Crystal & Space group & Case & Theory & Remark & Result & observed \\
\hline
K2SrCd2S4 & C2/m & on the lattice of K2SrZn2S4 & GGA-PBEsol & - & computed energy gap 1.63 eV & - \\
HfThF8 & I-4m2 & - & GGA-PBEsol & - & static εr 8.6 & - \\
CdZn3Se4 & P-4m2 & +1.5% equibiaxial strain in (110) & Stillinger-Weber (force field) & - & softest optical mode frequency at q = 0 (negative if unstable) 62.44 cm⁻¹ & - \\
CoC2N2S2 & C2/m & at 1 GPa & r²SCAN+rVV10 & - & volume 15.5 Å³/atom & CoC2N2S2 (C2/m) at ambient pressure: volume = 16.55 Å³/atom (2 K, diffraction) \\
InBiCl6 & P312 & - & vdW-DF-cx & - & B0 11 GPa & - \\
Nb4CP2N & P-3m1 & - & HSE12 & - & N(E) within ~0.2 eV of EF 0.329 states/eV per atom & - \\
PtAg3 & Pm-3m & - & GGA-PBEsol & - & average band velocity magnitude at EF 8.173 10⁵ m/s & - \\
ScV3Ru4 & P4/mmm & - & HSE & - & computed energy gap 0.00 eV & - \\
SrFeOsO6 & P312 & - & r²SCAN & - & total magnetic moment per atom 0.22 μB/atom & - \\
SnGe5Pb2 & R3m & - & r²SCAN+SOC & - & N(E) within ~0.2 eV of EF 0.297 states/eV per atom & - \\
Cd3In2GaSb3S3 & Cm & - & optPBE-vdW & - & computed energy gap 0.00 eV & - \\
SrHfF6 & Fm-3m & - & SCAN+rVV10 & doubtful & hole eff. mass (directional harmonic avg.) 6.053 m_0 & - \\
Hf5BN4 & I4/m & at 3 GPa & HSE & - & volume 11.9 Å³/atom & - \\
La2AuAg3 & Pmm2 & under 1 GPa pressure & r²SCAN & without LO-TO splitting & highest phonon wavenumber at q = 0 (without LO–TO splitting) 162 cm⁻¹ & - \\
ilmenite-type ZnSiO3 & R-3 & - & HSE & - & unit cell dimension a 4.744 angstrom; c-axis length 13.81 angstrom; density ρ 5.236 g/cm3; ⟨dNN⟩ 1.811 angstrom; average distance between Si and its 6 nearest neighbours 1.788 angstrom & a = 4.746, c = 13.757 Å (ilmenite), density = 5.253 g/cm³ (ilmenite, X-ray density, powder X-ray diffraction) \\
WGe5C6 & C222 & - & r²SCAN+SOC & - & ΔHf 0.53 eV/atom & - \\
Hf2ScN & P63/mmc & keeping the Hf2InN lattice & r²SCAN+SOC & - & N(E) within ~0.2 eV of EF 0.679 states/eV per atom & - \\
lanthanum orthoantimonate (LaSbO4) & C2/c & - & GGA-PBEsol & doubtful & hole eff. mass (directional harmonic avg.) 1.858 m_0 & - \\
In4P2AsSb & P3m1 & -1% biaxial strain in the (0001) plane & GGA-PBEsol & - & softest optical mode frequency at q = 0 (negative if unstable) 28.51 cm⁻¹ & - \\
HfSn2GeO8 & Immm & - & r²SCAN & - & volume 11.5 Å³/atom & - \\
Ca2OPo & P4/nmm & - & PET-MAD-S 1.6 (machine-learned potential) & - & volume 23.7 Å³/atom & - \\
BaSrZrS4 & P21/m & - & DSH & - & computed lowest direct bandgap 4.071 eV & - \\
rock-salt hafnium nitride & Fm-3m & - & r²SCAN & without LO-TO splitting & highest phonon wavenumber at q = 0 (without LO–TO splitting) 494 cm⁻¹ & - \\
AgAlSTe & Cc & - & BEEF-vdW & doubtful & hole eff. mass (directional harmonic avg.) 0.406 m_0 & - \\
Mg6AgSn & P4/mmm & - & SevenNet-l3i5 (machine-learned potential) & without LO-TO splitting & highest phonon wavenumber at q = 0 (without LO–TO splitting) 226 cm⁻¹ & - \\
Y2ZnAl & Fm-3m & - & HSE & - & N(E) within ~0.2 eV of EF 0.431 states/eV per atom; average band velocity magnitude at EF 5.204 10⁵ m/s & - \\
Zn2Cd3S3Te2 & R3m & - & PET-OMat-S (machine-learned potential) & - & GH 17.97 GPa; aggregate Young's modulus Y (VRH) 47.76 GPa; elastic stiffness c11 72.64 GPa; elastic stiffness c12 32.84 GPa; elastic stiffness c13 29.89 GPa; elastic stiffness c33 88.74 GPa & - \\
WTa2VC3 & R3m & - & GGA-PBEsol & - & ΔHf -0.47 eV/atom & - \\
CaSb2 & P21/m & - & vdW-DF-cx & - & N(E) within ~0.4 eV of EF 0.336 states/eV per atom & - \\
BiPTe2S & P2/m & - & r²SCAN+D3(BJ) & - & ΔHf -0.06 eV/atom & - \\
ScZrN & P-6m2 & +1.5% equibiaxial strain in (11-20) & rev-vdW-DF2 & - & N(E) within ~0.2 eV of EF 0.383 states/eV per atom; energy difference ΔE with respect to the unstrained lattice 5.796 meV per atom; average in-plane stress (tensile positive) 3.749 GPa & - \\
Rb2LiBi & Cmcm & -1% equibiaxial strain in (001) & HSE & - & unit cell dimension a 11.15 angstrom; lattice constant b 8.837 angstrom; c-axis length 6.680 angstrom; density ρ 3.905 g/cm3; ⟨dNN⟩ 3.250 angstrom; shortest Bi nearest-neighbour distance 2.744 angstrom & - \\